DFT results

Q: What does PBEsol give for SnSiO4 [P21] (-0.5% biaxial strain in the (010) plane)?
A: The atomic volume is 14.6 Å3/atom.

Q: What does PBEsol give for Zn3SSe2 [P3m1, #156]?
A: The calculated smallest valence-to-conduction band gap at the same k-point is 1.332 eV.

Q: What does MACE-MPA-0 (machine-learned potential) give for CaSrTi2O6 [Pmm2] (+1.5% uniaxial strain along [100])?
A: The atomic volume is 12.3 Å3/atom.

Q: What does PBEsol give for TaNbN2 [P-6, #174] (-2.4% biaxial strain in the (0001) plane, other dimensions held) (remark: doubtful)?
A: The E_strained − E_unstrained is 32.31 meV/atom.

Q: What does EAM (force field) give for Co2PdNi [Pmmm]?
A: The G_Hill is 53.68 GPa, the aggregate Young's modulus Y (VRH) is 145.4 GPa, the Poisson's ratio (Voigt–Reuss–Hill average) is 0.354, the polycrystalline longitudinal sound velocity is 4.968 km/s, the speed of sound (shear waves, polycrystal) is 2.360 km/s and the Debye temperature ΘD from the average sound velocity is 343.4 K.

Task: estimate the PBE result for Fe2PdNiB2 [Fmm2].
Answer: calculated energy band gap 0.00 eV

Q: What does PBE give for AgCuAl2 [P4mm, #99] (+1.5% uniaxial strain along [100])?
A: The near-Fermi-level density of states (DOS, window half-width ≈ 0.2 eV) is 0.364 states/eV per atom.

Task: estimate the PBEsol result for Pb2SnTiO6 [P4/mmm] (at 12 GPa).
Answer: unit-cell edge length a 5.533 angstrom, cell parameter along the c axis 3.932 angstrom, density 9.338 g/cc and mean nearest-neighbour (NN) spacing 2.096 angstrom

Q: What does PBE give for Au3Ag3Sn2 [Pm, #6]?
A: The Ag-site bond length averaged over the 11 nearest neighbours is 3.014 angstrom.

Task: estimate the PBE result for LiScO2 [P63/mmc].
Answer: directionally averaged hole effective mass (harmonic mean) 1.153 m₀

Q: What does LDA give for NbMoS2Se2 [Pm] (remark: doubtful)?
A: The near-Fermi-level density of states (DOS, window half-width ≈ 0.4 eV) is 0.498 states/eV per atom.

When PbS0.5Se0.5 (alloy, Fm-3m) is measured, the band gap is 0.33 eV (300 K).
Task: estimate the r2SCAN result for Pb2SSe [R-3m, #166].
Answer: calculated smallest valence-to-conduction band gap at the same k-point 0.664 eV

Q: What does rSCAN give for NbAg [P4/mmm, #123] (on the lattice of NbRu)?
A: The calculated energy band gap is 0.00 eV.

Task: estimate the MACE-MPA-0 (machine-learned potential) result for Ti2MoN3 [P-3m1, #164].
Answer: G_Hill 103.4 GPa, aggregate Young's modulus Y (VRH) 273.2 GPa, elastic stiffness c11 414.6 GPa, elastic stiffness c12 184.4 GPa, elastic stiffness c13 211.5 GPa and elastic stiffness c33 279.6 GPa

Task: estimate the r2SCAN+SOC result for La4BiSb3 [Pm-3m].
Answer: atomic volume 35.6 Å3/atom

Task: estimate the PBE result for CoPdPt2Ge2Si2 [I4mm, #107] (+1.5% biaxial strain in the (001) plane).
Answer: calculated energy band gap 0.00 eV